Simulation summary

1. orthorhombic VCu₁₆Ca₁₅O₃₂ (Fmm2, orthorhombic): r²SCAN+U cell volume per atom 12 Å3/atom
2. tetragonal In₂ZnSiN₄ (I4̄2m, tetragonal): r2SCAN cell volume per atom 13 Å3/atom
3. CuAl2-type Sn₂Fe: r2SCAN cell volume per atom 19 Å3/atom [experiment: volume = 18.92 Å³/atom (295 K, diffraction)]
4. Mg2HfS4 (Cmmm), no spin: r2SCAN cell volume per atom 20 Å3/atom
5. cubic MgLu₂Se₄ (Fd3̄m, cubic): r2SCAN cell volume per atom 27 Å3/atom
6. Ba18Sr35MgO54 (P1): r2SCAN cell volume per atom 18 Å3/atom
7. orthorhombic V₃GeC (Cmcm, orthorhombic): PBEsol cell volume per atom 12 Å3/atom
8. hexagonal GeSb₂Te₄: r²SCAN+rVV10 cell volume per atom 31 Å3/atom
9. rhombohedral InMg₁₆Ra₂ (R3m, rhombohedral): r2SCAN cell volume per atom 27 Å3/atom
10. tetragonal Ag₄SiO₄ (P4₂/n, tetragonal): r²SCAN+rVV10 cell volume per atom 14 Å3/atom [experiment: volume = 14.75 Å³/atom (diffraction)]
11. Ni2GeO4 (Fd-3m): r²SCANh cell volume per atom 10 Å3/atom
12. monoclinic ordered CuAlTe₀.₀₆₂₅SeS₀.₉₃₇₅ (C2, monoclinic): r²SCANh cell volume per atom 20 Å3/atom
13. Rb2Pd3S4 (Fddd): r2SCAN cell volume per atom 25 Å3/atom
14. tetragonal ScNdSi (I4/mmm, tetragonal): PBEsol cell volume per atom 24 Å3/atom
15. K4HfSe4 (P42/nmc): r²SCAN+rVV10 cell volume per atom 34 Å3/atom
16. rhombohedral As₄Se₃ (R3̄m, rhombohedral): r²SCAN+rVV10 cell volume per atom 23 Å3/atom